InAlO$_3$ (No. 160) / SevenNet-0+D3(BJ) (machine-learned potential) / volume: 11 Å³ per atom
TiMo$_3$Co$_8$ (No. 115), +2% isotropic strain within the (001) plane / PET-OMat-S (machine-learned potential) / volume: 12 Å³ per atom
MgCd$_2$HgTe$_4$ (No. 8), +2.4% [001] uniaxial strain / GGA-PBEsol / volume: 34 Å³ per atom
V$_3$Al$_2$N (No. 213) / PET-OMat-S (machine-learned potential) / volume: 12 Å³ per atom
AgCl4In (C2/m), biaxial ε∥ = +0.75%, (100) plane / PET-OMAD-S+D3(BJ) (machine-learned potential) / volume: 24 Å³ per atom
Ga$_3$AlAs$_4$ (No. 156) / GGA-PBE / volume: 24 Å³ per atom
AuAlTe$_2$ (No. 166) / PET-MAD-S 1.6 (machine-learned potential) / volume: 24 Å³ per atom
Cu2AuBi (F-43m) / GGA-PBEsol / volume: 17 Å³ per atom
Tc (Fm-3m) / PW91 / volume: 15 Å³ per atom; vs experiment: Tc (P63/mmc): volume 14.30 Å³/atom (diffraction)
PbSiBi2 (P3m1) / GGA-PBEsol / volume: 33 Å³ per atom
BaFe2P2 (I4/mmm), at 2.5 GPa / GGA-PBEsol / volume: 17 Å³ per atom; vs experiment: BaFe2P2 (I4/mmm) at ambient pressure: volume 18.35 Å³/atom (diffraction)
CdZnTe$_2$ (No. 160), -1.5% isotropic strain within the (0001) plane / bond-order (force field) / volume: 30 Å³ per atom
Cd$_3$NiS$_4$ (No. 38) / PET-OMat-S (machine-learned potential) / volume: 24 Å³ per atom
Sn$_2$GeSiO$_8$ (No. 35), -3% [001] uniaxial strain / GGA-PBEsol / volume: 10 Å³ per atom
PtTe (R-3m), +2% uniaxial strain along [1-100] / DFT-LDA / volume: 22 Å³ per atom; vs experiment: unstrained PtTe (R-3m): volume 22.65 Å³/atom (diffraction)
InGa$_2$BN$_4$ (No. 8) / GGA-PBE / volume: 11 Å³ per atom
Ge$_5$Si$_3$ (No. 156) / SevenNet-l3i5 (machine-learned potential) / volume: 22 Å³ per atom
PbZrS$_3$ (No. 160) / optB88-vdW / volume: 25 Å³ per atom; vs experiment: PbZrS3 (Pnma): volume 23.63 Å³/atom (diffraction)
Sn$_7$ZnO$_8$ (No. 25), -0.5% isotropic strain within the (001) plane / PBE+D3(BJ) / volume: 17 Å³ per atom
BaSrTi$_2$O$_6$ (BST50) (No. 38) / GGA-PBE / volume: 13 Å³ per atom
Sc$_2$Al$_3$B$_3$N$_8$ (No. 6), under 8 GPa / GGA-PBEsol / volume: 9 Å³ per atom
TiRu3O8 (P2/m), -3% biaxial strain in the (001) plane / GGA-PBEsol / volume: 10 Å³ per atom
Cd$_3$ZnTe$_4$ (No. 6) / Stillinger-Weber (force field) / volume: 32 Å³ per atom
GeSi$_2$O$_6$ (No. 21), -1.6% isotropic strain within the (001) plane / GGA-PBEsol / volume: 14 Å³ per atom
hcp barium (No. 194) / GGA-PBEsol / volume: 58 Å³ per atom; vs experiment: Ba (Im-3m): volume 63.44 Å³/atom (300 K, diffraction)
Sr$_4$Bi$_2$O (No. 139) / GGA-PBE / volume: 32 Å³ per atom
TiSiC$_2$ (No. 156), -1% isotropic strain within the (0001) plane / r2SCAN meta-GGA / volume: 12 Å³ per atom
Re$_4$S$_3$Se$_5$ (No. 8) / PBE+D3(BJ) / volume: 19 Å³ per atom
HoNiO3 (Pnma) / PBE+U / volume: 11 Å³ per atom; vs experiment: volume 10.60 Å³/atom (diffraction)
AgCu$_2$Al (No. 166), under 4 GPa / PET-MAD-S 1.6 (machine-learned potential) / volume: 13 Å³ per atom
TiCl4 (P2/c) / DFT-LDA / volume: 22 Å³ per atom; vs experiment: TiCl4 (P21/c): volume 29.62 Å³/atom (150 K, diffraction)
B20 nickel monosilicide, +1% [001] uniaxial strain / PET-OMat-S (machine-learned potential) / volume: 11 Å³ per atom; vs experiment: unstrained NiSi (Pnma): volume 12.15 Å³/atom (diffraction)